Computed values

Compound & Space group & System & Functional & Remark & Result & measured \\
\hline
rutile germania & P4$_{2}$/mnm, no. 136 & +5.4% shear strain between [001] and [100] & rigid-ion Morse (force field) & without LO-TO splitting & maximum zone-center phonon frequency (no LO-TO splitting) 980 cm-1 & unstrained GeO2 (rutile-type, P42/mnm): highest zone-centre phonon 873 cm⁻¹ (300 K, micro-Raman spectroscopy) \\
Mo$_{3}$S$_{2}$Se$_{2}$Te$_{2}$ & P3m1, no. 156 & - & r2SCAN+rVV10 & - & DOS within ~0.2 eV of E$_{F}$ 0.367 states/eV per atom & - \\
SrAg2GeS4 & I222 & - & GGA-PBEsol & - & ΔH$_{f}$ -0.77 eV/atom & - \\
SrMgAuSi$_{2}$ & F222, no. 22 & - & AM05 & - & DOS within ~0.4 eV of E$_{F}$ 0.235 states/eV per atom & - \\
HfZr2Se5S & Cm & - & HSE06+D3 & - & HfZr$_{2}$Se$_{6}$–HfZr$_{2}$S$_{6}$ mixing energy (P$\bar{3}$1m endmembers as reference) 0.868 meV per atom & - \\
W$_{2}$TaAl$_{3}$ & Cmmm, no. 65 & - & HSE06 hybrid DFT & - & θ$_{D}$ from the mean sound velocity 367.0 K & - \\
BaSrAu & P2/m, no. 10 & - & SevenNet-l3i5 (machine-learned potential) & - & cell volume per atom 50.7 Å3/atom & - \\
Ca2PtAuP2 & Amm2 & - & GGA-PBEsol & - & cell volume per atom 20.0 Å3/atom & - \\
ordered PbSe$_{0.25}$Te$_{0.75}$ & P4/mmm, no. 123 & -3% biaxial strain in the (110) plane & HSE06 hybrid DFT & - & a-axis length 4.494 Å; c-axis lattice parameter 12.50 Å; crystallographic density D$_{x}$ 8.498 g cm⁻³; average nearest-neighbor distance 3.085 Å; shortest Pb–X distance (X in the first shell) 3.026 Å; maximum distance from Pb to its first-shell neighbors 3.232 Å & - \\
TaW$_{2}$S$_{4}$ & C2/m, no. 12 & - & HSE06 hybrid DFT & - & ΔH$_{f}$ -0.64 eV/atom & - \\
YIr$_{4}$In & F$\bar{4}$3m, no. 216 & on the lattice of YNi4In & r2SCAN meta-GGA & - & average nearest-neighbor distance 2.608 Å; mean Ir-site bond distance (CN = 6) 2.471 Å & - \\
Mg$_{4}$Cu$_{3}$AgSb$_{4}$ & P$\bar{4}$3m, no. 215 & - & HSE06 hybrid DFT & doubtful: it includes the strain energy of another functional's geometry & ΔH$_{f}$ -0.34 eV/atom & - \\
NiMgGe & P4/nmm, no. 129 & - & SG4 & - & cell volume per atom 15.4 Å3/atom & NiMgGe (Pnma): volume 15.25 Å³/atom (293 K, diffraction) \\
MgCdSe2 & P-4m2 & +1.5% biaxial strain in the (100) plane & GGA-PBEsol & - & cell volume per atom 27.5 Å3/atom & - \\
La$_{2}$AsTe & R$\bar{3}$m, no. 166 & +1% biaxial strain in the (11-20) plane & r2SCAN+SOC & - & DOS within ~0.2 eV of E$_{F}$ 0.446 states/eV per atom; average Fermi velocity 5.309 10⁵ m/s; E$_{strain}$ 2.272 meV per atom; mean biaxial stress (tension positive) 1.132 GPa & - \\
CsNaOsO4 & I-4 & - & GGA-PBEsol & without LO-TO splitting & maximum zone-center phonon frequency (no LO-TO splitting) 888 cm-1 & - \\